Simulation summary

r2SCAN+rVV10 predicts that CrNaAs (P4/nmm, no. 129) has a crystal density of 4.30 g/cc, a cohesive energy of 3.07 eV per atom and a DOS at the Fermi level of 0.50 per eV per atom.
r2SCAN meta-GGA predicts that Pt₄Ti₃As₄ (P4̄3m, no. 215) has a formation enthalpy of -0.81 eV per atom.
r2SCAN meta-GGA gives Al₅Ni₁₅Ce₄ (Amm2, no. 38) (remark: the magnetic order is undecided) a largest atom-resolved magnetic moment of 0.49 μ_B, a magnetisation μ0M of 0.02 T, an absolute value of the spin polarization at EF of 10 % and a ferromagnetic stabilization energy relative to the lowest competing magnetic order of 0.0 meV per magnetic atom.
GGA-PBE predicts that β-wolfram has a net magnetic moment μ of 0.00 μB/atom.
r2SCAN meta-GGA gives LiYSi (P-62m) (no spin) a bulk modulus K of 65 GPa.
r2SCAN meta-GGA gives TaCrMn₂O₆ (R3, no. 146) a largest atom-resolved magnetic moment of 4.08 μ_B, a magnetisation μ0M of 0.00 T and a ferromagnetic stabilization energy relative to the lowest competing magnetic order of -48 meV per magnetic atom.
r2SCAN+U+rVV10 predicts that cesium trichlorocobaltate(II) (CsCoCl₃) (Pm3̄m, no. 221) has a V/N of 24.5 Å^3/atom. As measured, CsCoCl3 (P63/mmc) has a volume of 27.09 Å³/atom (diffraction).
r2SCAN+U gives FeSbO₂F₂ (C2/c, no. 15) a crystal density of 5.17 g/cc and an energy relative to competing phases of -3 meV per atom.
r2SCAN+D4 gives AgBiSCl2 (Cmcm) a crystal density of 5.84 g/cc and an energy relative to competing phases of -24 meV per atom.
HSE06 hybrid DFT predicts that NaSbS2 (P21/c) has a calculated band gap of 1.89 eV. In experiments on NaSbS2 (C2/c), the optical gap is 1.73 eV (at room temperature, by diffuse reflectance, on a powder).
HSE06 hybrid DFT predicts that DyAlO3 (Pnma) (remark: 4f moments left out) has a net magnetic moment μ of 0.00 μB/atom.
r2SCAN meta-GGA predicts that Li₄BN₂I (I4₁/amd, no. 141) has a shear modulus of 12 GPa and a modulus of elasticity in tension of 31 GPa.
r2SCAN meta-GGA gives AuCuHf₆ (Pm3̄, no. 200) a V/N of 19.8 Å^3/atom.
r2SCAN meta-GGA gives Co₃Yb (R3̄m, no. 166) a V/N of 14.3 Å^3/atom.
r2SCAN+rVV10 gives AgSb2F12 (P-1) an energy required to liberate one F₂ molecule of 2.52 eV per molecule and a weight fraction released as F₂ in the first step of 2.5 %.
GGA-PBE predicts that foordite tin niobate has a calculated direct band gap of 2.00 eV.